Calculated properties

We ran PET-OMat-S (machine-learned potential) on CScMo (P3m1, No. 156) and found that its atomic volume is 14.7 Å³/atom.
When Fe2CoPt2Ni3 (Pmmm, No. 47) is calculated with DFT-PBEsol, the atomic volume is 11.9 Å³/atom.
When Ba9Ge4O (I4/m, No. 87) (+0.5% uniaxial strain along [001]) is calculated with DFT-r2SCAN, the atomic volume is 36.3 Å³/atom.
We ran DFT-PBEsol on Ni2AgS4 (P2/m, No. 10) (at 3 GPa) and found that its atomic volume is 16.0 Å³/atom.
We ran DFT (LDA) on CTe2 (Cmce) (remark: doubtful: it relaxed to a cell whose proportions differ from the given one's by over 8%) and found that its atomic volume is 27.7 Å³/atom.
We ran DFT-r2SCAN on LaZrPd6 (P4/mmm) and found that its atomic volume is 17.3 Å³/atom.
We ran PET-OMat-S (machine-learned potential) on Ni3Al5 (C2/m) (-1.5% biaxial strain in the (001) plane) and found that its atomic volume is 13.1 Å³/atom.
We ran PET-MAD-S 1.6 (machine-learned potential) on HgS (P3m1) and found that its atomic volume is 26.1 Å³/atom. Measurements on HgS (F-43m) find a volume of 25.05 Å³/atom (diffraction).
When BaYMn4P4 (P4/mmm) is calculated with rMS-RPBEl (remark: doubtful), the atomic volume is 16.6 Å³/atom.
When Fe2PtNi3 (P4/mmm, No. 123) (-2.4% biaxial strain in the (001) plane) is calculated with PET-OMat-S (machine-learned potential), the atomic volume is 11.8 Å³/atom.
We ran PET-OMAD-S (machine-learned potential) on HfMoNb (P4/nmm, No. 129) and found that its atomic volume is 17.9 Å³/atom.
When C5H4N2O3S2 (P-1) is calculated with SevenNet-0+D3(BJ) (machine-learned potential), the atomic volume is 10.9 Å³/atom. Experiment gives it a volume of 11.38 Å³/atom (293 K, diffraction).
We ran DFT-r2SCAN on SrGeCl6 (R-3m, No. 166) and found that its atomic volume is 28.3 Å³/atom.
We ran PET-OMAD-S (machine-learned potential) on PdCoO2 delafossite and found that its atomic volume is 10.1 Å³/atom.
When HgPb3Se2Te2 (Cmmm, No. 65) (+2.4% biaxial strain in the (010) plane) is calculated with vdW-DF2, the atomic volume is 36.3 Å³/atom.
When SnZnSe2 (I-42d, No. 122) is calculated with DFT-PBEsol, the atomic volume is 24.5 Å³/atom.
We ran DFT-r2SCAN on MgMoN2 (P63/mmc) (+1% uniaxial strain along [11-20]) and found that its atomic volume is 9.7 Å³/atom. Measurements on unstrained MgMoN2 (P63/mmc) find a volume of 9.68 Å³/atom (298 K, diffraction).
We ran revTPSS on HfMnRhCo (F-43m, No. 216) and found that its atomic volume is 14.4 Å³/atom.
When TaMoFe4 (P-3m1, No. 164) (+1.2% biaxial strain in the (0001) plane) is calculated with MACE-MPA-0 (machine-learned potential), the atomic volume is 12.9 Å³/atom.
When HfTi7O16 (P1, No. 1) (+2% uniaxial strain along [001]) is calculated with DFT-PBEsol, the atomic volume is 11.0 Å³/atom.
We ran DFT-PBEsol on FeCo3Ni2 (Amm2, No. 38) and found that its atomic volume is 10.5 Å³/atom.
We ran HSE06+D3(BJ) on TaPt3Se8 (C2/m, No. 12) (at 8 GPa) and found that its atomic volume is 18.3 Å³/atom.
We ran MACE-MPA-0 (machine-learned potential) on TiGe (P6_3/mmc, No. 194) and found that its atomic volume is 21.7 Å³/atom.
We ran DFT-PBEsol on Sn2Ge5Se7 (R-3m, No. 166) (+1.5% biaxial strain in the (0001) plane) and found that its atomic volume is 23.1 Å³/atom.
When P (P2/m) is calculated with BEEF-vdW, the atomic volume is 21.5 Å³/atom. In experiments on P (Cmce), the volume is 19.03 Å³/atom (293 K, diffraction).
When NiPt6In (P4/mmm, No. 123) is calculated with DFT-PBEsol, the atomic volume is 14.9 Å³/atom.
We ran DFT-r2SCAN on KS (P6_3/mmc, No. 194) (started as NiAs type) and found that its atomic volume is 28.5 Å³/atom.
When AuNi2InSb (P3m1, No. 156) is calculated with vdW-DF-cx, the atomic volume is 16.9 Å³/atom.
When In2ScB2N5 (Cm, No. 8) is calculated with DFT-r2SCAN, the atomic volume is 10.7 Å³/atom.
When Zr6AgSn (Pm-3, No. 200) is calculated with OFR2, the atomic volume is 21.3 Å³/atom.
When C22H12S4 (P-1, No. 2) (at 3 GPa) is calculated with r²SCAN+D3(BJ) (remark: doubtful: the cell isn't fully relaxed), the atomic volume is 9.4 Å³/atom. Experiment gives C22H12S4 (P-1) at ambient pressure a volume of 10.92 Å³/atom (93 K, diffraction).
When Ca2TiO4 (P4_122, No. 91) (+1% uniaxial strain along [001]) is calculated with PET-OMAD-S (machine-learned potential), the atomic volume is 13.3 Å³/atom.